DFT results

formula & symmetry & system & functional & remark & result & experiment \\
\hline
monoclinic GaAl$_2$ & No. 15 & at 12 GPa & DFT-PBE & - & density of electronic states g(E) within roughly 0.2 eV on either side of the Fermi level 0.351 states/eV per atom & - \\
Sb2S3 & - & sheet & PET-OMat-S (machine-learned potential) & without LO-TO splitting & maximum zone-center phonon frequency (no LO-TO splitting) 279 cm⁻¹ & - \\
GaS & P63mc & - & PBE+D3(BJ) & - & volume per atom 21.5 Å^3/atom & GaS (P63/mmc): volume = 21.57 Å³/atom (diffraction) \\
tetragonal HoCoCd$_2$Ga$_3$ & No. 115 & +3% biaxial strain in the (001) plane & DFT-PBE & - & magnetic moment per atom 0.51 μB per atom & - \\
orthorhombic ordered W$_{0.5}$Mo$_{0.5}$ & No. 65 & - & DFT-PBE & doubtful: the k-mesh, or the interpolation on it, may be too coarse & density of electronic states g(E) within roughly 0.2 eV on either side of the Fermi level 0.566 states/eV per atom & - \\
orthorhombic ordered Ta$_{0.5}$Nb$_{0.5}$N & No. 44 & - & DFT (LDA) & doubtful & orientationally averaged effective hole mass (harmonic average) 0.775 m0 & - \\
orthorhombic CdGeO$_2$Br$_2$ & No. 25 & at 3 GPa & DFT (LDA) & - & calculated band gap 0.00 eV & - \\
trigonal Zr$_{10}$AlCd$_6$Sn & No. 162 & - & DFT-r2SCAN & - & E$_f$ -0.14 eV atom⁻¹ & - \\
1T-RhTe2 & P-3m1 & +1.2% biaxial strain in the (0001) plane & PET-MAD-S 1.6 (machine-learned potential) & - & volume per atom 24.9 Å^3/atom & unstrained RhTe2 (Pa-3): volume = 22.27 Å³/atom (diffraction) \\
LiIO3 & P63 & +2% uniaxial strain along [0001] & DFT-PBEsol & - & static dielectric constant ε$_0$ 8.7 & unstrained LiIO3 (P63): static permittivity = 6.6 (for longitudinal-wave transducer element) \\
rhombohedral HfTaC & No. 160 & - & DFT-PBEsol & - & E$_f$ -0.62 eV atom⁻¹ & - \\
trigonal AuCuSn$_2$ & No. 164 & -1.5% biaxial strain in the (10-10) plane & PET-MAD-S 1.6 (machine-learned potential) & - & volume per atom 20.5 Å^3/atom & - \\
trigonal ordered ZnSe$_{0.5}$Te$_{0.5}$ & No. 156 & +1.5% shear strain between [1-100] and [0001] & DFT-PBEsol & - & lowest optical phonon frequency at Γ (imaginary shown as negative) 41.42 cm⁻¹ & - \\
SnZnTe2 & R-3m & at 3 GPa & DFT-PBEsol & - & volume per atom 25.0 Å^3/atom & - \\
15R-carborundum & No. 160 & +1.2% biaxial strain in the (0001) plane & PET-OMAD-S+D3(BJ) (machine-learned potential) & - & strain energy 5.272 meV/atom; average in-plane normal stress (+ tensile, − compressive) 6.752 GPa & - \\
TaNbSi & P3m1 & - & DFT-PBE & - & Poisson's ratio from the Hill-averaged bulk and shear moduli 0.389; longitudinal wave speed c$_L$ in a polycrystal 4.745 km/s; transverse wave speed c$_T$ in a polycrystalline solid 2.022 km/s; Debye temperature derived from elastic moduli 260.9 K & - \\
cubic dimercury oxide (Hg$_2$O) & No. 224 & at 2 GPa & DFT-r2SCAN & - & a 5.131 Å; density 10.25 g/cm^3; average nearest-neighbor distance ⟨d$_{NN}$⟩ 2.222 Å & - \\
rhombohedral ordered Sn$_{0.5}$Ge$_{0.5}$S & No. 160 & - & GLLB-SC & - & calculated E$_g$^dir 0.566 eV & - \\
trigonal SnSi$_5$C$_6$ & No. 156 & +2.25% biaxial strain in the (0001) plane, other dimensions held & PET-OMat-S (machine-learned potential) & - & strain energy 16.45 meV/atom; average in-plane normal stress (+ tensile, − compressive) 9.789 GPa & - \\
orthorhombic ordered TiGa$_{0.5}$Al$_{0.5}$ & No. 47 & - & DFT-PBEsol & - & volume per atom 15.4 Å^3/atom & - \\
HfV2C2Si & P3m1 & -2.4% biaxial strain in the (0001) plane & PET-OMat-S (machine-learned potential) & - & strain energy 12.80 meV/atom; average in-plane normal stress (+ tensile, − compressive) -7.215 GPa & - \\
trigonal CoNiCu & No. 156 & -2.4% uniaxial strain along [11-20], other dimensions held & DFT-PBE & - & density of electronic states g(E) within roughly 0.2 eV on either side of the Fermi level 1.085 states/eV per atom; average Fermi velocity 2.986 10⁵ m/s; spin polarization P close to the Fermi level -68.38 %; maximum spin magnetic moment on a single atom 1.634 μ_B; stress along the uniaxial loading direction (positive for tension) -8.402 GPa & - \\
Zr3Si5C8 & P-4 & +1% biaxial strain in the (100) plane & DFT-PBE & - & m$_e$* 0.47 m0 & - \\
cubic cobalt monosilicide (CoSi) & No. 225 & - & SevenNet-l3i5 (machine-learned potential) & - & volume per atom 13.1 Å^3/atom & - \\
hexagonal Nb$_3$Al$_3$C$_5$ & No. 194 & - & DFT-PBE & doubtful: it includes the strain energy of another functional's geometry & E$_f$ -0.33 eV atom⁻¹ & - \\
hexagonal Mn$_2$BiCl & No. 187 & - & RPBE & - & magnetic moment per atom 0.00 μB per atom & - \\
trigonal HfZrNbN$_3$ & No. 156 & - & DFT-r2SCAN & - & a 3.192 Å; c-axis lattice parameter 7.770 Å; density 9.800 g/cm^3; average nearest-neighbor distance ⟨d$_{NN}$⟩ 2.228 Å; shortest Hf–neighbor distance in the first coordination shell 2.211 Å; distance from Hf to its farthest first-shell neighbor 2.248 Å & - \\
Cd5PbS5Se & P3m1 & at 0.5 GPa & PBEsol0 & - & calculated band gap 2.26 eV & - \\
orthorhombic Ag$_5$PS$_4$Cl$_2$ & No. 38 & - & RPBE & - & m$_e$* 0.25 m0 & - \\
Ge4S3Se & Cmmm & - & DFT-PBE & - & E$_f$ -0.24 eV atom⁻¹ & - \\
cubic LiLu$_4$AlTe$_8$ & No. 216 & - & MACE-MPA-0 (machine-learned potential) & - & E$_f$ -1.15 eV atom⁻¹ & - \\
YSc4AlN6 & Cm & - & DFT-PBEsol & - & volume per atom 11.3 Å^3/atom & - \\